DFT results

| Compound | Symmetry | Case | Functional | Remark | Result | observed |
|---|---|---|---|---|---|---|
| gallium bismuth antimonide (Ga₄Bi₃Sb) | I4mm, No. 107 | - | DFT-PBE | - | lattice constant a 6.564 Å; lattice constant c 10.10 Å | - |
| tantalum | Im3̄m, No. 229 | - | PBE+SOC | - | density of states within about 0.2 eV of the Fermi level 1.406 states/eV per atom; mean Fermi velocity 5.715 10⁵ m/s | - |
| SnSiGe2 | P-4m2 | - | DFT (LDA) | - | bulk modulus 69 GPa | - |
| hafnium titanium nitride (HfTi₂N₃) | P3̄m1, No. 164 | neutral N vacancy (next to 3 Hf and 3 Ti), 24-atom cell, from the pure elements | PET-OMat-S (machine-learned potential) | - | formation energy 3.17 eV | - |
| Mn3Co3AsSbP | P-6 | - | DFT-PBE | - | density 7.963 g/cm³; mean distance to the nearest neighbour 2.341 Å; lattice constant a 6.163 Å; lattice constant c 3.609 Å; mean distance from P to its 3 nearest neighbours 2.210 Å; mean distance from Sb to its 3 nearest neighbours 2.477 Å | - |
| TiNbCN | R3m | Hf substituting for Ti, 1 in 7 | DFT-PBEsol | - | density of states within about 0.4 eV of the Fermi level 0.333 states/eV per atom | - |
| vanadium rhenium silicide (VReSi₄) | C2/m, No. 12 | (100)-oriented surface, 11.6 Å film | DFT-PBEsol | - | density of states within about 0.2 eV of the Fermi level 0.566 states/eV per atom | - |
| ordered HfSTe₀.₂₅Se₀.₇₅ | - | nanosheet | HSEsol | - | calculated band gap 0.91 eV | - |
| Nb₃CN₂ | P6̄m2, No. 187 | - | DFT-PBE | - | elastic constant C33 761.3 GPa; elastic constant C44 156.7 GPa | - |
| barium zinc fluoride | Cmc2₁, No. 36 | (010)-oriented surface, 7.3 Å film | B3LYP | - | electron affinity 1.91 eV | - |
| WTeO₆ | R3̄, No. 148 | neutral W-on-Te antisite defect, under +1% of biaxial strain in the (0001) plane (on the ordered crystal's own axes), 32-atom cell | HSE06@PBE | - | calculated widest gap near the Fermi level 3.004 eV; calculated gap between filled and empty levels 3.004 eV | - |
| Ga₃P₂As | P3m1, No. 156 | Al incorporated on the Ga sublattice (next to 4 P), 1 in 12 | DFT-PBEsol | - | calculated widest gap near the Fermi level 1.193 eV; calculated gap between filled and empty levels 1.193 eV | - |
| tin dioxide | P3₁21, No. 152 | (0001)-oriented surface, 12.8 Å film | DFT (r2SCAN) | - | electron affinity 5.48 eV | SnO2 (rutile, P42/mnm): electron affinity = 4.5 eV (approximate, from conduction band minimum versus vacuum) |
| Nb2ZrTiO8 | Pm | - | DFT-PBEsol | - | calculated band gap 0.00 eV | - |
| titanium niobium oxide (TiNbO₄) | Cmmm, No. 65 | (100)-oriented surface, 9.9 Å film | DFT (LDA) | doubtful: it includes the strain energy of another functional's geometry | surface energy 1.25 J/m² | - |
| silver gold oxide (AgAuO) | Cmme, No. 67 | neutral Ag-on-Au antisite defect, 24-atom cell, from the pure elements | DFT-PBEsol | - | formation energy -0.14 eV | - |
| FeB-type hafnium monosilicide | - | - | DFT (LDA) | - | volume 16.4 Å³ per atom | volume = 16.97 Å³/atom (diffraction) |
| rocksalt silver chloride | Fm3̄m, No. 225 | - | DFT-PBEsol | - | static dielectric constant 12.2 | static permittivity = 11.2 (298 K) |
| Cd₃S₂Se | Imm2, No. 44 | neutral Cd vacancy (next to 2 S and 2 Se), 30-atom cell | revTPSS | - | calculated widest gap near the Fermi level 1.099 eV; calculated gap between filled and empty levels 1.099 eV | - |
| Mn-Al compound Mn₃Al | Fm3̄m, No. 225 | (110)-oriented surface, 4.0 Å film | DFT (LDA) | not the ground state; doubtful | work function 4.98 eV | - |
| NbWTe4 | P-6m2 | neutral H interstitial, 24-atom cell, from the pure elements | rev-vdW-DF2 | - | formation energy -0.89 eV | - |
| Cd₆SSe₅ | Cm, No. 8 | - | MS2 | - | calculated widest gap near the Fermi level 0.942 eV; calculated gap between filled and empty levels 0.942 eV | - |
| tantalum tungsten molybdenum nitride (TaW₂MoN₄) | P3m1, No. 156 | - | WC | - | calculated band gap 0.00 eV | - |
| In5P2As2Sb | Imm2 | (100) surface, 8.7 Å film | DFT-PBE | - | calculated band gap 0.93 eV | - |